Simulation summary

InPt<sub>4</sub>Ba in F-43m, Va<sub>Ba</sub><sup>×</sup>, supercell size: 24 atoms by r2SCAN -> DOS within ~0.4 eV of E<sub>F</sub> 0.581 states/eV per atom
RhInF<sub>6</sub> in C2/m, sheet, number of layers: 1 by HSE12 -> conduction band minimum below the vacuum level 4.72 eV
MnRb<sub>2</sub>F<sub>5</sub> in P4/mmm, Mg<sub>Mn</sub>, site fraction 1/4 by PBE0 (remark: doubtful) -> calculated maximum gap around the Fermi energy 3.105 eV
FeIr8 in I4/mmm by MACE-MPA-0 (machine-learned potential) (remark: without LO-TO splitting) -> highest phonon wavenumber at q = 0 (without LO–TO splitting) 198 cm⁻¹
LaNi2In in Pmma, Ag substituting for In, 1 in 8 by PBEsol -> DOS within ~0.4 eV of E<sub>F</sub> 0.681 states/eV per atom
Sn<sub>2</sub>CaS<sub>5</sub> in P-1 by r2SCAN -> average volume per atom 24.6 Å³/atom
Sc10Sb3As5Se2 in Pm by HISS -> calculated band gap 0.00 eV
wolframite-type ScTaO4 in P2/c, Se substituting for Sc, 1 in 4 by LDA (remark: doubtful: it includes the strain energy of another functional's geometry) -> ΔE<sub>sub</sub> 10.17 eV
Al<sub>4</sub>Ni<sub>5</sub>Sc in P4/mmm, (1 1 0) surface, 4.1 Å thick film by LDA (VWN) (remark: doubtful) -> DOS within ~0.2 eV of E<sub>F</sub> 0.566 states/eV per atom
SnHf<sub>3</sub>N<sub>2</sub> in P6<sub>3</sub>/mmc, Va<sub>Sn</sub><sup>×</sup>, 36-site supercell, all Δμ = 0 relative to the elemental phases by PBEsol -> energy of formation 2.35 eV
TiZrHf<sub>2</sub>N<sub>4</sub> in R-3m, W<sub>Hf</sub>, site fraction 1/8 by HSE06 -> DOS within ~0.4 eV of E<sub>F</sub> 0.269 states/eV per atom
Pt<sub>3</sub>NaO<sub>4</sub> in Pm-3n, Mn<sub>Pt</sub>, site fraction 1/12 by HSE06 -> DOS within ~0.4 eV of E<sub>F</sub> 0.105 states/eV per atom, spin polarisation near the Fermi level 25.94 %, net spin magnetic moment per cell 3.581 μB, largest on-site spin moment 3.422 μB
TiTa5C3 in R3 by WC -> DOS within ~0.4 eV of E<sub>F</sub> 0.507 states/eV per atom
Ca<sub>2</sub>BN<sub>2</sub>F in Pnma by HSE06 -> calculated maximum gap around the Fermi energy 4.133 eV, calculated energy gap between occupied and unoccupied states 4.133 eV
Nb<sub>3</sub>Ag<sub>2</sub>Se<sub>6</sub>Te in Amm2, (0 1 0) surface, 15.2 Å thick film by PBEsol -> workfunction 4.27 eV
Zn<sub>2</sub>Hg<sub>2</sub>MgTe<sub>5</sub> in R3m, (11-20) surface, 8.9 Å thick film by rev-vdW-DF2+U (remark: doubtful: it includes the strain energy of another functional's geometry) -> E<sub>surf</sub> 0.30 J m⁻²
InPS3 in Immm by SevenNet-l3i5 (machine-learned potential) -> average volume per atom 26.7 Å³/atom
Nb<sub>5</sub>Ge in Cmmm by r2SCAN -> a 4.430 Å, b-axis length 13.61 Å, lattice constant c 3.473 Å, density ρ 8.522 g/cm3, ⟨d<sub>NN</sub>⟩ 2.801 Å, average distance d<sub>avg</sub> from Nb to the 8 nearest atoms 2.836 Å
AlNaFr<sub>2</sub>Cl<sub>6</sub> in Fm-3m, Pb<sub>Na</sub>, site fraction 1/4 by PBEsol -> net spin magnetic moment per cell 1 μB, largest on-site spin moment 0.236 μB
ordered Ga<sub>0.625</sub>Al<sub>0.375</sub>Sb in Cm, Si<sub>Ga</sub> (site 2 of 3), 20% Si doping by r2SCAN -> a 15.15 Å, b-axis length 8.727 Å, lattice constant c 7.532 Å, ⟨d<sub>NN</sub>⟩ (dopant site, 4-fold coordination) 2.653 Å, lattice volume change on a per-atom basis 0.757 %
Ga<sub>4</sub>HgAs<sub>4</sub>S in Cm by r2SCAN -> a 6.972 Å, b-axis length 4.025 Å, lattice constant c 16.78 Å
Nb<sub>4</sub>Ba<sub>3</sub>KO<sub>12</sub> in P4/mmm by PBEsol+DMFT -> long-time d-shell moment in the paramagnet (maximum over sites) 0.117 μB, highest instantaneous on-site magnetic moment of the d electrons 1.451 μB
Ti<sub>4</sub>Zr<sub>2</sub>NbHfAs<sub>4</sub> in Amm2 by r2SCAN -> isotropic aggregate V<sub>S</sub> 3.001 km/s, Debye temperature derived from elastic moduli 386.7 K
K<sub>2</sub>BC<sub>3</sub>N<sub>3</sub> in Fdd2 by LDA -> calculated lowest direct bandgap 2.503 eV
Al<sub>4</sub>CuNi<sub>2</sub> in R3m by r2SCAN -> a 2.747 Å, lattice constant c 42.52 Å, density ρ 5.177 g/cm3, ⟨d<sub>NN</sub>⟩ 2.464 Å, min. internuclear distance 2.418 Å
ordered Ta<sub>0.75</sub>Nb<sub>0.25</sub>S<sub>2</sub> in Immm by PET-OMAD-S (machine-learned potential) -> E<sub>form</sub> -0.97 eV per atom
chalcopyrite AlAgTe<sub>2</sub>, P<sub>Ag</sub>, site fraction 1/8 by HSEsol -> calculated maximum gap around the Fermi energy 1.468 eV, calculated energy gap between occupied and unoccupied states 1.468 eV [expt.: undoped AlAgTe2 (I-42d): band gap 2.35 eV]
Ti3Sn in I4/mmm by LDA -> DOS within ~0.2 eV of E<sub>F</sub> 1.158 states/eV per atom, Fermi-surface average of v<sub>F</sub> 2.203 10⁵ m/s
Pd<sub>3</sub>Rh in I4/mmm, Co<sub>Pd</sub> (site 1 of 2), site fraction 1/24 by r2SCAN -> a 3.865 Å, lattice constant c 7.852 Å, ⟨d<sub>NN</sub>⟩ (dopant site, 12-fold coordination) 2.709 Å, lattice volume change on a per-atom basis -0.643 %
TaMo3Si2Ge6 in Pm, neutral Ta-on-Mo antisite (next to 5 Ge and 4 Si), 24-atom cell by r2SCAN -> DOS within ~0.4 eV of E<sub>F</sub> 0.270 states/eV per atom
CuPt<sub>2</sub>Co<sub>2</sub> in Imm2, (1 1 0) surface, 8.5 Å thick film by r2SCAN -> E<sub>surf</sub> 1.63 J m⁻²
InPt<sub>2</sub>ScSr in I-4m2 by r²SCAN+SOC -> DOS within ~0.4 eV of E<sub>F</sub> 0.589 states/eV per atom